DFT results

crystal, space group, case, theory, volume [Å³ per atom], lab value
Ta4CN3, Cmmm, -, MACE-MPA-0 (machine-learned potential), 11.1, -
Gd₂EuO₃, No. 44, -, MACE-MPA-0 (machine-learned potential), 19.8, -
PbHgSeTe, No. 160, -, PET-MAD-S 1.6 (machine-learned potential), 29.1, -
Cs₂ReCl₆, No. 225, -, PET-OMat-S (machine-learned potential), 33.2, volume = 29.96 Å³/atom (diffraction)
TaMo₃S₅Te₃, No. 6, -2.4% (001) biaxial strain, PBE+D3(BJ), 19.3, -
Pb₃Ti₂SiO₉, No. 123, under 5 GPa pressure, PET-OMat-S (machine-learned potential), 11.6, -
WAl₂B₂, No. 44, -, PET-OMat-S (machine-learned potential), 12.7, -
RbLuSe₂, No. 166, -, PW91, 29.9, "volume = 29.06 Å³/atom (153 K, diffraction)"
InBAl2As4, Pm, -1.6% uniaxial strain along [100], DFT-LDA, 20.8, -
ordered Sn₀.₂₅Ge₀.₇₅Te, No. 12, +1.6% uniaxial strain parallel to [001], DFT (PBEsol), 27.0, -
PbCaTiSnO6, F-43m, -, vdW-DF-C09, 12.7, -
Fe₃CoMn₃, No. 8, -, MEAM (force field), 11.9, -
Ba₂AlNbO₆, No. 225, -, RPBE, 13.3, -
GdEu2Rh7B2, P63/mmc, -, PBE+U, 16.4, -
defect chalcopyrite CdIn₂Se₄, -, -, PET-OMAD-S (machine-learned potential), 28.2, -
EuZrO₂S, No. 123, -, DFT (PBEsol), 17.2, -